Computed values

Within r2SCANh, Ba2AcBiO6 (No. 225) is found to have a calculated direct band gap of 4.08 eV, a density of 7.48 g/cc and an energy relative to competing phases of 50 meV atom⁻¹.

Mn3Fe3O8 (No. 166) was studied in r²SCAN, where its volume equals 10.7 Å3/atom.

Within r2SCAN+D3, Y2NBr3 (No. 12) is found to have a density of 4.67 g/cc and an energy relative to competing phases of 10 meV atom⁻¹.

When PbSiO3 (P2/c) is measured, the volume is 14.93 Å³/atom (diffraction). lead metasilicate (PbSiO3) (No. 33) was studied in r²SCAN, where its volume equals 16.1 Å3/atom.

RbLiAgCl3 (Cc) was studied in HSE06, where its total magnetic moment per atom equals 0.00 μB per atom.

RbSrPaO4 (No. 107) was studied in PET-MAD, harmonic (on a structure that the potential relaxed and DFT didn't), where its lowest Γ-point optical phonon frequency from a machine-learned potential (negative if imaginary) equals -58 1/cm, its highest Γ-point phonon frequency without LO-TO splitting (machine-learning potential) equals 613 1/cm, its MLIP-predicted frequency of the softest cell-doubling mode (negative for an unstable mode) equals -190 1/cm, its MLIP minimum phonon frequency ω_min (negative if imaginary, otherwise 0) equals -190 1/cm and its upper limit of the phonon spectrum predicted by an ML potential equals 798 1/cm.

CH3SeCl3 (No. 2) was studied in r2SCAN+D4, where its total magnetic moment per atom equals 0.00 μB per atom.

In the lab, RhTeCl (Cm) shows a band gap of 0.7 eV (295 K, transmission EELS onset). Within r2SCAN+rVV10, RhTeCl (Pmmn) is found to have a calculated band gap of 0.00 eV.

PuHg2 (No. 191) was studied in HSE06, where its volume equals 24.7 Å3/atom.

Rb2CuAuBr6 (No. 12) was studied in HSEsol, where its E_f equals -0.98 eV per atom.

iron(II) chromate (FeCrO4) (No. 109) was studied in r2SCAN+U, where its density equals 4.92 g/cc and its N(E_F) equals 0.213 per eV per atom.

PbAl2Te4 (No. 97) was studied in r2SCAN+rVV10, where its calculated direct band gap equals 1.34 eV.

Within r²SCAN, technetium trioxide (TcO3) (No. 129) is found to have a volume of 13.1 Å3/atom.

Within G0W0 with spin-orbit coupling, CdZn2Se3 (Cmc21) is found to have a calculated band gap of 2.27 eV.

Ni3PtAl4 (No. 123) was studied in r²SCAN, where its volume equals 12.4 Å3/atom.

Within r²SCAN, Sc(OH)2Br (No. 11) is found to have a total magnetic moment per atom of 0.00 μB per atom.

Within LDA linear response, mean field, CuCrF6 (R-3) (transition: Curie) is found to have a Curie temperature T_C in the mean-field approximation (linear-response method) of 569 K.

Within PBE, TaCoB (No. 189) (no spin) is found to have an E_f of -0.60 eV per atom.

Experimentally, CaMg2Bi2 (P-3m1) has a density of 5.8 g/cm³ (Al2CaSi2 type, direct density measurement). CaMg2Bi2 (No. 164) was studied in PBE, where its density equals 5.48 g/cc, its energy relative to competing phases equals -115 meV atom⁻¹ and its crystal binding energy relative to isolated atoms equals 2.55 eV per atom.

BaZrB2O6 (P21) was studied in r²SCAN, where its density equals 5.15 g/cc, its energy relative to competing phases equals 86 meV atom⁻¹ and its crystal binding energy relative to isolated atoms equals 6.81 eV per atom.

MgNiO2(OH)2 (No. 14) was studied in r2SCAN+rVV10, where its volume equals 7.4 Å3/atom.

AgSbBr6 (No. 148) was studied in HSEsol, where its total magnetic moment per atom equals 0.00 μB per atom.

Within PBE, TbCr2Si2 (I4/mmm) (remark: 4f moments left out) is found to have a total magnetic moment per atom of 0.00 μB per atom.

Within r²SCAN, YRhPtSi2 (No. 129) is found to have an E_f of -1.10 eV per atom.

Within HSEsol, Mg3TeSe2 (R3m) is found to have a volume of 28.1 Å3/atom.

Within r²SCAN, VMoB4 (No. 191) is found to have a density of 6.39 g/cc, an energy relative to competing phases of 89 meV atom⁻¹, a crystal binding energy relative to isolated atoms of 6.37 eV per atom and a N(E_F) of 0.38 per eV per atom.

Within vdW-DF3-opt2, BiIrS (P213) is found to have a calculated band gap of 0.65 eV.

AgScSe2 (No. 166) was studied in r2SCAN+rVV10, where its volume equals 21.7 Å3/atom.

HfMn2Si2 (No. 57) was studied in r²SCAN, where its calculated band gap equals 0.00 eV.

Within HSE06, ordered HgI0.5Br1.5 (No. 148) is found to have a calculated band gap of 3.00 eV.

Within r2SCAN+U, Sr2NiSbO6 (I4/m) is found to have a density of 6.17 g/cc and an energy relative to competing phases of 37 meV atom⁻¹.

VMnGe2 (P21) was studied in r²SCAN, where its largest atomic magnetic moment equals 3.25 μB, its magnetisation μ_0M equals 0.00 T, its abs(P(E_F)) equals 0.0 % and its energy gain of the FM state over the most stable alternative spin configuration equals -4 meV per magnetic atom.